Ga3AlP3Sb [Amm2, No. 38] by MACE-MPA-0 (machine-learned potential) => formation energy -0.35 eV/atom
ScCuGa2 [R-3m, No. 166] by PET-MAD-S 1.6 (machine-learned potential) (remark: without LO-TO splitting) => highest zone-center phonon 246 cm-1
Au, +0.75% [111] uniaxial strain by r²SCAN+D4 (remark: doubtful: the k-mesh, or the interpolation on it, may be too coarse) => energy relative to the unstrained cell -0.152 meV/atom, uniaxial stress, positive in tension -0.104 GPa
Ca2CrSbO6 [C2/m, No. 12] by DFT-r2SCAN => formation energy -2.57 eV/atom
Pt4Pd6LiCu [I4/mmm, No. 139] by DFT-PBEsol => density of states within about 0.4 eV of the Fermi level 1.270 states/eV per atom, shear modulus (Hill average) 64.10 GPa, Young's modulus (Hill average) 173.3 GPa, highest zone-centre vibration of the computed cell 427.1 cm⁻¹, energy of mixing from Pt2Pd3Cu and Pt2Pd3Li in the P4/mmm structure -10.20 meV/atom, Poisson's ratio (Hill average) 0.352
CuAl2O4 [Fd-3m] by DFT-r2SCAN => spin polarisation near the Fermi level -97.01 %, largest spin moment on one atom 0.672 μB
BaPbZnO2Br2 [Cm, No. 8] by DFT-PBEsol => volume 22.6 Å³/atom
YAu2Ge2 [I4/mmm, No. 139], using the YPd2Ge2 cell parameters by DFT-PBEsol (remark: without LO-TO splitting) => highest zone-center phonon 345 cm-1
K2ZrCl2I4 [C2/m, No. 12] by DFT-r2SCAN => hole mass (harmonic mean over directions) 1.021 m_e
MgTiN2 [Pnma, No. 62] by DFT-r2SCAN (remark: without LO-TO splitting) => highest zone-center phonon 756 cm-1
LuRhPt [Imma, No. 74] by MACE-MPA-0 (machine-learned potential) => shear modulus (Hill average) 52.30 GPa, Young's modulus (Hill average) 141.6 GPa, Poisson's ratio (Hill average) 0.353, longitudinal speed of sound in a polycrystal 3.990 km/s, transverse speed of sound in a polycrystal 1.899 km/s, elastic Debye temperature 242.4 K
WRu3 [Pm-3m, No. 221] by HISS+SOC (remark: doubtful: it includes the strain energy of another functional's geometry) => energy relative to the P63/mmc structure 57.22 meV/atom
KCuH2 [C2/m, No. 12], +3% [001] uniaxial strain, lateral dimensions fixed by DFT-PBEsol => lowest optical phonon at the zone centre (negative if imaginary) 62.71 cm⁻¹, mean electronic relative permittivity 4.575, long-wavelength refractive index (mean over directions) 2.139
HfNb2Si2C5 [P3m1, No. 156] by DFT-PBEsol => density of states within about 0.2 eV of the Fermi level 0.345 states/eV per atom, shear modulus (Hill average) 54.27 GPa, Young's modulus (Hill average) 148.9 GPa, elastic constant C11 325.2 GPa, elastic constant C12 107.3 GPa, elastic constant C13 125.8 GPa
BaCoSiO6 [P312], on the lattice of BaIrSiO6 by SevenNet-l3i5 (machine-learned potential) (remark: without LO-TO splitting) => highest zone-center phonon 580 cm-1
TiNbN [P4/nmm] by DFT-PBEsol => bulk modulus 234 GPa
ordered SrS0.5Te0.5 [R-3m, No. 166] by rMS-RPBEl => volume 33.7 Å³/atom
InGa2AlP4 [P3m1, No. 156] by DFT (LDA) (remark: doubtful: it includes the strain energy of another functional's geometry) => formation energy -0.39 eV/atom
Sc2RhZn [P4/mmm, No. 123] by r²SCAN+rVV10 => density of states within about 0.2 eV of the Fermi level 0.506 states/eV per atom
rhombohedral Sb by MACE-MPA-0 (machine-learned potential) => volume 32.4 Å³/atom [experimental value: volume = 29.99 Å³/atom (78 K, diffraction)]
LiZrPtIn [F-43m], +2% biaxial strain in the (001) plane by AM05 => volume 17.3 Å³/atom
D022 TaNi3 [I4/mmm, No. 139], biaxial ε_∥ = +1.2%, (100) plane by DFT-r2SCAN => lattice constant c 7.503 Å, density 12.23 g/cm³, mean distance to the nearest neighbour 2.542 Å, shortest distance from Ni to its first shell of neighbours 2.542 Å, longest distance from Ni to its first shell of neighbours 2.615 Å, strain normal to the (100) plane -1.442 % [experimental value: unstrained TaNi3 (D022, I4/mmm): a = 3.627, c = 7.455 Å]
Hf2S [P6_3/mmc, No. 194] by DFT-PBEsol => density of states within about 0.2 eV of the Fermi level 0.448 states/eV per atom, Drude plasma energy (mean over directions) 3.158 eV, Drude plasma energy (in the basal plane) 3.105 eV, Drude plasma energy (along c) 3.260 eV, resistivity times mean free path, ρλ (mean over directions) 21.55 10⁻¹⁶ Ω m², resistivity times mean free path, ρλ (in the basal plane) 21.21 10⁻¹⁶ Ω m²
CuSi [Immm, No. 71], pressure: 10 GPa by GAM (remark: without LO-TO splitting) => highest zone-center phonon 511 cm-1
CsNO3 [Pmmn, No. 59], biaxial ε_∥ = -1%, (100) plane by PET-MAD-S 1.6 (machine-learned potential) => energy relative to the unstrained cell 0.620 meV/atom, mean in-plane stress, positive in tension -0.579 GPa
Li2RhO2F [P-3m1, No. 164] by r²SCAN+D3(BJ) => electron effective mass 1.35 m_e
1T-PtS2, biaxial ε_∥ = +1.5%, (10-10) plane by GFN1-xTB (tight binding) (remark: doubtful: the gap is so narrow that the bands may be crossed or inverted) => calculated band gap 0.11 eV [experimental value: unstrained PtS2 (P-3m1): band gap = 0.7 eV (powder, quoted from Hulliger)]
NiPSe3 [C2/m, No. 12], +3.6% (001) biaxial strain, out-of-plane dimension fixed by DFT (LDA) (remark: not the ground state) => calculated band gap 0.00 eV [experimental value: unstrained NiPSe3 (C2/m): optical gap = 1.2 eV]
Ti2PtRe [P4/mmm] by DFT-PBEsol => density 13.31 g/cm³, mean distance to the nearest neighbour 2.686 Å, lattice constant a 4.299 Å, lattice constant c 3.220 Å, mean distance from the Re site to its 12 nearest neighbours 2.804 Å
Rb2SeCl4I2 [I4/m, No. 87] by MACE-MPA-0 (machine-learned potential) (remark: without LO-TO splitting) => highest zone-center phonon 249 cm-1
Be3Zn3Se5Te [P3m1, No. 156] by DFT-r2SCAN => formation energy -0.76 eV/atom
B1 CdSe, biaxial ε_∥ = +2.4%, (110) plane by DFT-PBEsol => lowest optical phonon at the zone centre (negative if imaginary) 58.33 cm⁻¹